Computed values

Task: estimate the WC result for the ZrTaMo (010) surface in Cmmm, orthorhombic (film 6.9 angstroms in thickness) (remark: doubtful: it includes the strain energy of another functional's geometry).
Answer: E_surf 2.0 J/m^2

Task: estimate the PBEsol+D3(BJ) result for ordered Ga0.25Al0.75 in P2_1/m, monoclinic.
Answer: density of states within about 0.2 eV of the Fermi energy 0.396 states/eV per atom

Task: estimate the MACE-MPA-0 (machine-learned potential) result for the MoAl5 (10-10) surface in P6_322, hexagonal (film 8.5 angstroms in thickness).
Answer: E_surf 1.9 J/m^2

Q: What does r2SCAN give for HfMn3Fe3Si4Ge2 in P1, triclinic (remark: not the ground state; doubtful: it includes the strain energy of another functional's geometry)?
A: The formation energy per atom is -0.3 eV/atom.

Task: estimate the PBEsol result for the NaMoO2 (11-20) surface in R-3m, rhombohedral (film 5.6 angstroms in thickness).
Answer: E_surf 1.0 J/m^2

Q: What does PBE give for hcp ruthenium metal?
A: The volume is 14 Å^3/atom.
Experiment gives Ru (P63/mmc) a volume of 13.57 Å³/atom (diffraction).

Task: estimate the vdW-DF-cx result for the ordered Ge0.5Si0.5O2 (010) surface in P2_1/c, monoclinic (film 8.6 angstroms in thickness) (remark: doubtful: it includes the strain energy of another functional's geometry).
Answer: E_surf 1.4 J/m^2

Task: estimate the r2SCAN result for nickel in Im-3m, cubic (remark: doubtful).
Answer: density of states within about 0.4 eV of the Fermi energy 1.309 states/eV per atom and spin polarization near the Fermi level -71.85 %

Task: estimate the SevenNet-0 (machine-learned potential) result for PdTiMoS6 in Cm, monoclinic (remark: doubtful: it includes the strain energy of another functional's geometry).
Answer: formation energy per atom -0.7 eV/atom

Q: What does PET-OMat-S (machine-learned potential) give for RuNiGeSi in P2_1, monoclinic (remark: without LO-TO splitting)?
A: The highest phonon wavenumber at q = 0 (without LO–TO splitting) is 359 cm^-1.

Q: What does LDA give for a sheet of 4H-CdI2 in P63mc (2 layers)?
A: The ionization energy is 6.3 eV.

Q: What does PBE give for the Al2NP (11-20) surface in P3m1, trigonal (film 5.2 angstroms in thickness)?
A: The E_surf is 0.7 J/m^2.

Q: What does r2SCAN give for neutral Mg_i in InGaMgO4 in R3m, rhombohedral (28-atom supercell, elemental reference states) (remark: doubtful: it includes the strain energy of another functional's geometry)?
A: The formation enthalpy is 2.7 eV.

Q: What does PBE give for Ni_Pd in Pt5PdSi3 in C2, monoclinic (1 out of 4)?
A: The lattice parameter a is 12.71 Å, the b lattice parameter is 5.604 Å, the cell parameter along the c axis is 4.098 Å, the average nearest-neighbor distance at the 10-coordinate dopant site is 2.671 Å and the change in average atomic volume is -0.752 %.

Task: estimate the PBEsol result for zincblende cadmium sulphide.
Answer: lattice parameter a 5.817 Å, density ρ 4.875 g/cm^3, ⟨dNN⟩ 2.519 Å and shortest interatomic contact 2.519 Å
In the lab, it shows a = 5.832 Å (X-ray diffraction) and a density of 4.82 g/cm³ (cubic).

Q: What does RPBE give for B_Sn (next to 1 C) in Sn2CGe in Cm, monoclinic (1 out of 18) (remark: doubtful: it includes the strain energy of another functional's geometry)?
A: The substitutional energy is 0.2 eV.

Task: estimate the PBEsol result for Bi_Ge in GeSi5 in C2/m, monoclinic (1 out of 6).
Answer: lattice parameter a 6.736 Å, b lattice parameter 11.65 Å, cell parameter along the c axis 6.379 Å, average nearest-neighbor distance at the 4-coordinate dopant site 2.654 Å and change in average atomic volume 1.625 %

Q: What does PBEsol give for cubic perovskite potassium bismuthate?
A: The density of states within about 0.4 eV of the Fermi energy is 0.276 states/eV per atom, the modulus of rigidity (Hill average) is 71.65 GPa, the Hill-averaged Young's modulus is 175.1 GPa, the C12 is 28.19 GPa, the C44 is 51.72 GPa and the shear sound speed (polycrystalline) is 3.300 km/s.

Q: What does PBE give for ordered Cd0.5Zn0.375Hg0.125Se in Cm, monoclinic?
A: The effective mass of electrons is 0.05 m₀.

Task: estimate the PBEsol result for the Ga3AlN3P (010) surface in Cm, monoclinic (film 5.0 angstroms in thickness).
Answer: conduction band minimum below the vacuum level 4.1 eV

Task: estimate the PBE+D3(BJ) result for neutral V_Rb in cubic perovskite rubidium magnesium fluoride in Pm-3m, cubic (simulation box of 40 atoms) (remark: doubtful).
Answer: cell spin magnetic moment 0.001 μB and max. atomic spin moment ms 0.000 μB

Q: What does PBE give for ordered Mg0.2Zn0.8S in R3m, rhombohedral?
A: The hole effective mass mh* harmonically averaged over directions is 0.477 m₀.

Q: What does PBE give for Zn_Ge in ordered Sn0.5Ge0.5 in Fmmm, orthorhombic (doped with 6.25% zinc and biaxially strained by +3% in the (001) plane)?
A: The lattice parameter a is 5.647 Å, the b lattice parameter is 6.284 Å, the cell parameter along the c axis is 11.08 Å, the average nearest-neighbor distance at the 5-coordinate dopant site is 2.848 Å and the change in average atomic volume is -0.277 %.

Task: estimate the PBE result for 4H-germanium in P6_3/mmc, hexagonal.
Answer: lattice parameter a 4.068 Å, cell parameter along the c axis 13.32 Å, density ρ 5.052 g/cm^3, ⟨dNN⟩ 2.489 Å and shortest distance between non-H atoms 2.485 Å
As measured, Ge (P63/mmc) has a = 3.99, c = 13.107 Å (4-layer polytype, powder X-ray diffraction refinement). As measured, Ge (Fd-3m) has a density of 5.33 g/cm³ (300 K, intrinsic).